Ta2Mo5Co in Pmmm / r²SCAN+rVV10 / magnetic moment: 0.21 μB/atom
Au1 Co2 Sn1 in No. 123, biaxial ε_∥ = -2%, (100) plane / MVS / magnetic moment: 0.60 μB/atom
Al2 B2 Mn3 in No. 65, collinear AFM, moments changing sign from one (100) plane to the next / r2SCAN meta-GGA / magnetic moment: 0.00 μB/atom
Si1 Ti3 in No. 225 / DFT-LDA / magnetic moment: 0.19 μB/atom
Mg1 Ni1 O6 Sn2 in No. 146, collinear AFM, moments changing sign from one (10-10) plane to the next / DFT (PBEsol) / magnetic moment: 0.00 μB/atom
CrRh2Se4 in C2/m, spins 120° spiral / DFT-LDA / magnetic moment: 0.00 μB/atom
Cr1 Hf1 N6 Zr4 in No. 12 / r2SCAN meta-GGA / magnetic moment: 0.14 μB/atom
CsUCuSe3 in Cmcm, +1.5% biaxial strain in the (100) plane / DFT (PBEsol) / magnetic moment: 0.33 μB/atom
Cd1 F6 V1 in No. 225, collinear AFM, moments changing sign from one (001) plane to the next / DFT (PBEsol) / magnetic moment: 0.00 μB/atom
O6 Ti2 W1 in No. 5 / HSE06 hybrid DFT / magnetic moment: 0.22 μB/atom
Ba1 Er1 O8 P2 in No. 164 / HSE06 hybrid DFT / magnetic moment: 0.33 μB/atom
C10H12Br2CuN4O2 in No. 2 / BEEF-vdW (remark: doubtful: it relaxed to a cell whose proportions differ from the given one's by over 8%) / magnetic moment: 0.03 μB/atom
Cu7 Nb1 in No. 225 / vdW-DF2 (remark: doubtful: the run may have ended in a false, metastable or unconverged electronic or spin state) / magnetic moment: 0.00 μB/atom
Fe2AlB2 MAB phase / TM / magnetic moment: 0.53 μB/atom [experiment: net moment 0.48 μB/atom (at 2 K, by magnetometry, on a single crystal)]
VW3Se5Te3 in P3m1 / DFT-LDA / magnetic moment: 0.00 μB/atom
CoPd5 in R32, -2% biaxial strain in the (0001) plane / DFT-LDA / magnetic moment: 0.62 μB/atom
FeCoPd6 in P4/mmm / HSE03 / magnetic moment: 0.98 μB/atom
Hf2WV2Se10 in P-3m1 / r²SCAN+rVV10 / magnetic moment: 0.14 μB/atom
Hf3CrSe8 in P-3m1 / TM / magnetic moment: 0.21 μB/atom
Cs2RuCl5Br in I4mm / r2SCAN meta-GGA / magnetic moment: 0.22 μB/atom
F6 Ge1 K2 Mn1 in No. 148, biaxial ε_∥ = -1%, (0001) plane / WC / magnetic moment: 0.50 μB/atom
MnFeZn4 in Immm, +2.25% shear strain between [100] and [001] / HISS / magnetic moment: 1.08 μB/atom
Co8 Nb3 Pt1 in No. 156, under 6 GPa pressure / DFT (PBEsol) / magnetic moment: 0.13 μB/atom
Cr1 Cs2 F6 Na1 in No. 225 / B1WC / magnetic moment: 0.30 μB/atom
Au2 Mn1 Se4 Si1 in No. 121 / r2SCAN meta-GGA / magnetic moment: 0.62 μB/atom
CrCo in Pm-3m, on the lattice of CrAl / r2SCAN meta-GGA / magnetic moment: 0.78 μB/atom
La1 Mn3 O4 in No. 223 / TM / magnetic moment: 1.37 μB/atom
Co1 Na2 Se2 in No. 72, up-up-down magnetic order / DFT-LDA / magnetic moment: 0.07 μB/atom
Ba1 Ir1 O6 Pb1 in No. 149 / r2SCAN meta-GGA / magnetic moment: 0.33 μB/atom
Co1 Fe2 Ge1 in No. 216 / rMS-RPBEl / magnetic moment: 1.26 μB/atom [experiment: saturation moment per atom 1.25 μB (polycrystal, 5 K, SQUID magnetometry at 5 T)]
Ca1 F6 Re1 in No. 166 / PBEsol+SOC / magnetic moment: 0.36 μB/atom
Al2 Pu1 in No. 65 / DFT (PBEsol) / magnetic moment: 0.00 μB/atom